According to GGA-PBEsol, LiScAs2O7 (#5) (+2.4% strain along the [100] axis, no transverse cell relaxation) has a theoretical band gap of 3.46 eV.

At the PBE+rVV10L level, Mg3ZnO4 (#166) (-2.25% (10-10) biaxial strain, out-of-plane dimension fixed) shows a theoretical band gap of 3.58 eV.

At the GGA-PBEsol level, Au2InGaO4 (C2/m) (-3% uniaxial strain along [001], other dimensions held) shows a theoretical band gap of 0.00 eV.

At the GGA-PBEsol level, tetragonal GeS2 (#122) (-1.5% isotropic strain within the (110) plane) shows a theoretical band gap of 2.28 eV. Measurements on unstrained GeS2 (amorphous) find an optical gap of 3.2 eV (298 K, approximate).

At the HSE06@PBE level, Ga2AlN3 (#71) (uniaxially strained by -1% along [100]) shows a theoretical band gap of 2.48 eV. When Ga2AlN3 (alloy, P63mc) is measured, the band gap is 4.09 eV (film, photoluminescence peak).

According to r²SCAN, ZrS2 (#225) (remark: doubtful: the gap is so narrow that the bands may be crossed or inverted) has a theoretical band gap of 0.13 eV. Experimentally, ZrS2 (P-3m1) has a band gap of 1.82 eV.

At the HSE level, YScGa2N4 (#8) (under 9 GPa pressure) shows a theoretical band gap of 2.55 eV.

At the rev-vdW-DF2 level, WB4 (Immm) (-1.5% biaxial strain in the (001) plane) shows a theoretical band gap of 0.00 eV.

According to GGA-PBEsol, CuGa2GeN4 (P-6m2) has a theoretical band gap of 0.00 eV.

At the PBEsol+D3(BJ) level, a two-dimensional (2D) nanosheet of InGaSSe (uniaxial strain of +1% parallel to the shortest primitive vector) shows a theoretical band gap of 1.38 eV.

At the GGA-PBE level, LuInO3 (#140) shows a theoretical band gap of 1.55 eV.

At the PBE0 level, YYbAl2O6 (P-3m1) (+1.2% shear strain between [1-100] and [0001]) (remark: 4f levels left out) shows a theoretical band gap of 6.15 eV.